At the HSE12s level, VZr2Se3S3 (P1) shows a highest spin moment of any atom of 1.139 μ_B.
At the HISS level, BaRhAsO6 (P312) shows a highest spin moment of any atom of 1.099 μ_B.
According to PBEsol+SOC, tetragonal Li3 O4 U1 (No. 139) (ε_[100] = +3%, uniaxial) has a highest spin moment of any atom of 0.892 μ_B and a largest magnitude of the atomic orbital moment μ_L of 1.184 μ_B.
According to HSE06, AgMnO2 (P2/c) has a highest spin moment of any atom of 3.550 μ_B.
Experiment gives MnO2 (rutile, P42/mnm) at ambient pressure an ordered moment of 2.34 μB (for Mn, neutron scattering). According to BLYP+SOC, MnO2 (Pnnm) (at 4.5 GPa) has a highest spin moment of any atom of 2.635 μ_B and a largest magnitude of the atomic orbital moment μ_L of 0.017 μ_B.
According to PBEsol, rhombohedral Cr1 F6 Y1 (No. 148) has a highest spin moment of any atom of 2.489 μ_B.
According to LDA, trigonal Ca2 Fe1 O3 (No. 164) has a highest spin moment of any atom of 3.675 μ_B.
At the r2SCAN+rVV10 level, tetragonal Mn1 Sn1 Te4 Tl2 (No. 121) shows a highest spin moment of any atom of 4.516 μ_B.